Q: What does r2SCAN+rVV10 give for an unsupported ultrathin film of rutile-phase SnO₂ (P42/mnm) consisting of 4 cation planes parallel to (110) (ε_xx = ε_yy = +2%, clean slab) (remark: not checked against measurements)?
A: The surface energy γ (mean of both faces, relative to the equally strained crystal) is 1.5 J/m², the energy relative to the bulk rutile (P42/mnm) phase without strain is 569.5 meV per cation, the energy of the equally strained crystal that it was cut from relative to the bulk rutile (P42/mnm) phase without strain is 46.6 meV per cation and the absolute difference in E_vac between the top and bottom surfaces is 0.00 eV.

Q: What does RPBE ΔSCF on r2SCAN+rVV10 geometries give for a C atom (bonded to O and Co, and to Ni of the surface) of intact adsorbed Co(CO)3(NO) on clean NiAl(110) (θ = 1.08 nm⁻²) (remark: its lab check passed, but had no case like this)?
A: The C 1s core-level binding energy (CLBE, Fermi-level reference, aligned to one measured peak) is 285.65 eV.

Task: estimate the PBE0-D3(BJ)//ωB97X-D3(BJ) result for the product complex of the gas-phase protolysis Rh(acac)3 + HCl → Rh(acac)2Cl + Hacac (singlet; Hacac: acetylacetone (enol), acac: acetylacetonate) (remark: not checked against measurements).
Answer: H_rel (298 K, separated reactants as zero) -33.1 kJ/mol

Q: What does LDA on r2SCAN geometries give for slip by 1/2[1-10] on the (111) plane in cubic C (#227) (on the shuffle plane, hole density n_h = 10×10²⁰ /cm³ (free carriers)) (remark: not checked against measurements)?
A: The unstable stacking fault energy γ_usf with in-plane relaxation also allowed is 9012 mJ/m².

Q: What does ωB97X-D3(BJ) give for gaseous W(CO)5(NH3) (name: amminepentacarbonyltungsten)?
A: The zero-point energy is 2.183 eV.

Q: What does r2SCAN ΔSCF on r2SCAN+rVV10 geometries give for a Mo atom (in C10H23MoN3; bonded to 3 N, and to O of the surface) of the adsorbed product of the step O-Mo(NtBu)2(NMe2)* + O → O-Mo(NtBu)2(NMeCH2)* + OH (earlier: Mo(NtBu)2(NMe2)2 binds at O-H and loses NMe2 as HNMe2) on (101) face of alpha-cristobalite SiO₂ carrying 4.9 hydroxyls per square nanometre as single silanols (θ = 0.61 nm⁻²) (remark: not checked against measurements; the product may have lower forms; about the mean of a spin-split line; less sure for a transition metal in a compound)?
A: The core-level Mo 3d5/2 binding-energy shift (relative to Mo bonded to 4 N in gaseous Mo(NtBu)2(NMe2)2) is 0.40 eV, the initial-state part of the Mo 3d5/2 shift (relative to Mo bonded to 4 N in gaseous Mo(NtBu)2(NMe2)2) is 0.99 eV and the final-state (screening) part of the Mo 3d5/2 shift (relative to Mo bonded to 4 N in gaseous Mo(NtBu)2(NMe2)2) is -0.59 eV.

Task: estimate the r2SCAN+rVV10 result for polar orthorhombic HfO₂ (space group 29) with cation-site Ca at 3.12% and compensating O vacancies on 1.56% of the O sublattice ((001)-oriented film at -3% biaxial strain, single Hf₃₁CaO₆₃ special quasirandom structure, lowest unconstrained polarization-switching path found for 32 formula units).
Answer: cell volume per cation at the saddle point 32.05 Å³ and calculated band-gap energy (at the transition state) 4.2 eV

Task: estimate the transition-state theory on r2SCAN+rVV10 (no better than guessing on published processes) result for the initial uptake of TiCl4 after the inhibitor acetic acid (100 Pa; a layer with a one-molecule gap in each cell wherever it stays) on clean TiN(100) vs. amorphous Si₃N₄ (4.3 NH₂/nm², 4.3 NH/nm²) (p_precursor = 10 Pa) (remark: this method missed its lab check on sticking probabilities; first steps on ideal surfaces, not a film's selectivity; one patch of a glass that a learned potential made; the slab has a lower form; this approach missed its lab check on selectivity; uptake on TiN(100) is rough).
Answer: log₁₀ of the uptake-rate ratio of TiN(100) to Si₃N₄ at 150 °C 0.0

Task: estimate the RPBE on rescaled r2SCAN geometries result for a free-standing 2.96 nm thick (101) film of MoSi2 (I4/mmm) (30 atomic layers, both faces Si-terminated and cut 0.99 Å above the next Mo layer, 300 K, current along [010]) (remark: not checked against measurements).
Answer: width-normalised ballistic conductance for a chemical potential shift of -0.2 eV 11.9 G₀/nm, width-normalised ballistic conductance for a chemical potential shift of -0.1 eV 10.3 G₀/nm, width-normalised ballistic conductance for a chemical potential shift of +0.1 eV 8.66 G₀/nm and width-normalised ballistic conductance for a chemical potential shift of +0.2 eV 6.99 G₀/nm

Q: What does r2SCAN meta-GGA give for an O atom (bonded to 4 In; 3.88 Å from the defect) at interstitial H (charge -1; as a hydroxyl; nearest metals Ga at 2.5 Å, In at 2.6 Å, Zn at 2.8 Å, Zn at 2.9 Å and In at 3.1 Å) in InGaZnO₄ (amorphous) (remark: such values missed their lab check; a learned potential made the glass; it may ionize in a larger cell; metals trap two of the electrons, and in HSE06 such forms are almost never as stable as charge +1)?
A: The nuclear quadrupole coupling constant C_Q of ¹⁷O is 2.41 MHz and the η (EFG) is 0.71.

When TiSi (Pnma) is measured, a = 6.55, b = 3.64, c = 4.99 Å (published cell of synthetic TiSi, on the paper's own axes).
Q: What does r2SCAN meta-GGA give for FeB-type TiSi (Pnma)?
A: The cell parameter a is 6.5063 Å, the length of lattice vector b is 3.6314 Å and the c-axis length is 4.9895 Å.

Task: estimate the r2SCAN-D4//ωB97X-D3(BJ) result for Si(OSiH₃)(g) + e⁻ → Si(g) + SiH₃O⁻(g) (remark: not checked against measurements).
Answer: thermochemical threshold E_th(0 K) 1.95 eV

Q: What does r2SCAN+rVV10 give for acetic acid adsorbed on bare InP(110) (coverage 0.68 per nm², intact)?
A: The net charge of the adsorbed species by Bader partitioning is -0.04 e and the vacuum energy level shift on adsorption is -0.47 eV.

Task: estimate the r2SCAN+rVV10 with HSE06 band edges result for an interstitial molybdenum atom in alpha-As₂Se₃ (remark: a lower state may be missing).
Answer: zero-phonon line energy E_ZPL for capture of an electron by the defect with charge +1 1.12 eV, lattice reorganization energy λ (e⁻ capture, initial q = +1) 0.19 eV and full width at half maximum of the emission band at 300 K for electron capture at charge +1 0.24 eV

Task: estimate the harmonic transition-state theory on RPBE//rev-vdW-DF2 result for Al–ligand bond cleavage on Al-terminated Al₃Ta(110) (Al(N(CH₃)₂)Br* → AlBr* + N(CH₃)₂*).
Answer: log10 of the forward rate constant in s⁻¹ at 200 °C 1.9, log10 of the forward rate constant in s⁻¹ at 300 °C 3.9 and log10 of the forward rate constant in s⁻¹ at 400 °C 5.3

Q: What does r2SCAN+rVV10 give for Zr(NEtMe)4 adsorbed on Si(110), with one H on each top Si atom (intact molecule, surface coverage 0.60 nm^-2) (remark: not checked against measurements)?
A: The electronic adsorption energy ΔE_ads, exothermic negative is -0.68 eV.

Q: What does HSE06-D3(BJ)//r2SCAN+rVV10 with a ωB97M-V cluster correction give for the reaction Al(CH3)3(g) → Al(CH3)2* + CH3* (dissociative adsorption) at two bonded surface atoms (bare Ge and bare Ge) on otherwise H-passivated Ge(110) surface (periodic surface cell, 1.36 nm²) (remark: not checked against measurements)?
A: The energy of adsorption before reaction, with negative values for bound states is -0.77 eV and the energy change on going from the separated reactants to the product is -2.01 eV.

Task: estimate the HSE06-D3(BJ)//r2SCAN+rVV10 result for the reaction AlCl3 → AlCl2* + Cl* (dissociative adsorption) on bare α-Al2O3(0001) (1.37 nm² cell) (remark: not checked against measurements).
Answer: energy of adsorption before reaction, with negative values for bound states -5.88 eV

Q: What does rev-vdW-DF2 give for H₂ on Ir(111) with 15.5 preadsorbed Zn atoms per nm² (cell cross-section 1.03 nm^2)?
A: The intramolecular H–H bond length of the adsorbed species is 0.75 Å.

Q: What does scalar-relativistic LDA give for the manganese–osmium neutral-atom pair in isolation (collision treated classically, repulsive wall only, lowest state found, as a function of relative translational energy) (remark: not checked against measurements)?
A: The diffusion cross section at 100 eV is 3.86 Å², the diffusion cross section at 300 eV is 2.61 Å², the diffusion cross section at 1000 eV is 1.54 Å² and the diffusion cross section at 3000 eV is 0.855 Å².

Q: What does r2SCAN meta-GGA give for an O atom (bonded to 1 In, 1 Ga and 1 Zn; 2.86 Å from the defect) at an O vacancy (charge 0; the missing O was bonded to 3 Ga; nearest metals Ga at 1.6 Å, Ga at 1.8 Å, Ga at 2.4 Å, Zn at 2.7 Å and Ga at 3.5 Å) in a-InGaZnO (In:Ga:Zn = 1:2:1) (remark: such values missed their lab check; a learned potential made the glass)?
A: The nuclear quadrupole coupling constant C_Q of ¹⁷O is 5.81 MHz and the η (EFG) is 0.16.

Q: What does r2SCAN+rVV10 give for aluminum-doped Ga₀.₇₅Sc₀.₂₅N, rocksalt phase, doping level 33.3% of cation sites (σ = 0, single SQS configuration, Ga₂₀Al₁₆Sc₁₂N₄₈)?
A: The a-axis lattice constant is 4.238 Å.

Q: What does scalar-relativistic r2SCAN give for the chromium–palladium neutral-atom pair in isolation (interaction energy as a fraction of the bare internuclear repulsion, lowest state identified) (remark: not checked against measurements)?
A: The screening function Φ(R = 1.2 Å) is 0.00328, the screening function Φ(R = 1.3 Å) is 0.00218, the screening function Φ(R = 1.4 Å) is 0.00144, the screening function Φ(R = 1.5 Å) is 0.000902, the screening function Φ(R = 1.6 Å) is 0.000510 and the screening function Φ(R = 1.8 Å) is 5.96e-05.

Q: What does r2SCAN+rVV10 give for GaN (wurtzite) ((0001) film, biaxial in-plane strain of -3%) (remark: not checked against measurements)?
A: The k_t² is 0.6 %.

Q: What does DD-PBE0 + transition-state theory with r2SCAN prefactors give for hydrogen-occupied oxygen vacancy (one H) in a-In-Ga-Zn-O, metal atomic ratio In:Ga:Zn = 2:1:3 (average over sites) (remark: a learned potential made the glass; not checked against measurements; in r2SCAN it would probably ionise first at some sites)?
A: The lg(k/s⁻¹) for the lowest-barrier H jump from metal to metal at 100 °C in charge state +1 is -10.5, the lg(k/s⁻¹) for the lowest-barrier H jump from metal to metal at 250 °C in charge state +1 is -3.7 and the lg(k/s⁻¹) for the lowest-barrier H jump from metal to metal at 400 °C in charge state +1 is 0.1.

Q: What does r2SCAN with semicore states give for an O atom (bonded to 4 In at 2.11 to 2.26 Å) in amorphous In-Ga-Zn oxide (In:Ga:Zn = 10:1:1) (defect-free, quenched sample 2) (remark: such values missed their lab check; a learned potential made the glass)?
A: The nuclear quadrupole coupling constant C_Q of ¹⁷O is -2.72 MHz.

Task: estimate the ωB97M-V/SMD//B3LYP-D4 with 12 explicit outer waters plus a DLPNO-CCSD(T) correction found without them result for the ligand exchange reaction [Hg(H₂O)₆]²⁺ + C₃H₄N₂ → [Hg(C₃H₄N₂)(H₂O)₅]²⁺ + H₂O in water (ligand, in any protonation state: pyrazole) (remark: the same calculation in ωB97M-V/SMD missed its lab check; the method's mean absolute error on like measurements is 2.3 log units).
Answer: log stability constant (log₁₀ K) at 25 °C 6.1

Task: estimate the optB86b-vdW result for R-stacked bilayer MoS₂ sliding from the AbA BcB to the AbA CaC configuration (under -4% biaxial strain, stacking listed bottom to top, anions in uppercase) (remark: not checked against measurements; sensitive to the choice of valence shells).
Answer: FK-model line energy of a shear stacking boundary 0.999 eV/nm, tensile DW energy (FK model) 1.597 eV/nm and domain wall width w_tensile (FK model) 7.45 nm

Q: What does TASK on r2SCAN geometries give for InGaZnO4 (R3m) with Ti on 6.25% of the In sites (7.7×10²⁰ cm⁻³) (crystal with Ga and Zn in separate layers, periodic array of neutral dopants, at the undoped r2SCAN lattice, no spin-orbit coupling) (remark: not checked against measurements; the band is ill-defined, so it's taken as rigid; dopant states pin the Fermi level, so the carrier count is an estimate)?
A: The E_F − E_CBM is 0.758 eV.

Q: What does r2SCAN+rVV10 give for polar orthorhombic (Pca21) HfO2 with Sr on 3.12% of the cation sites and compensating vacancies on 1.56% of the O sites ((111) film at -3% biaxial strain, one quasi-random Hf31SrO63 cell, uniform polarization reversal through the tetragonal structure) (remark: the tetragonal structure is no minimum here, so the path may pass by others)?
A: The cell volume per cation at the saddle point is 32.79 Å³ and the calculated band-gap energy (at the transition state) is 4.0 eV.

Q: What does transition-state theory on rev-vdW-DF2//r2SCAN+rVV10 give for tetrakis(dimethylamido)hafnium adsorbed on a full inhibitor layer of pivalic acid (bound by tBuCOOH → C5H9O2* + ½ H2; 3.8 per nm²) on bare Ru(0001) (1.57 nm² cell, gas at 10 Pa) (remark: not checked against measurements; with estimated vibrations)?
A: The common logarithm of the fraction of sites occupied by the intact molecule at equilibrium at 250 °C, disregarding reactions is -10.6.

Task: estimate the LAK with a full core hole on r2SCAN geometries result for an O atom (neighbours Ga at 1.86 Å (which has 4 O), Zn at 1.98 Å (4 O), In at 2.19 Å (6 O), In at 2.21 Å (5 O); 3.99 Å from the defect) at an O vacancy (charge 0; the missing O was bonded to 3 In and 1 Zn; nearest metals In at 1.7 Å, In at 1.9 Å, Zn at 2.2 Å, In at 2.7 Å and In at 3.5 Å) in a-InGaZnO (In:Ga:Zn = 5:1:3) (broadening = 1 eV, energy calibrated to expt. ZnO peak) (remark: such values missed their lab check; a learned potential made the glass).
Answer: onset energy of the oxygen K-edge NEXAFS spectrum at the 0.25 Mb level 532.44 eV, spectral centroid E_c of the oxygen K-edge absorption in the range 528 to 548 eV 538.79 eV, position of the 1st of 2 absorption peaks at the O K edge 534.6 eV and O K-edge absorption peak energy (2nd of 2 peaks) 543.7 eV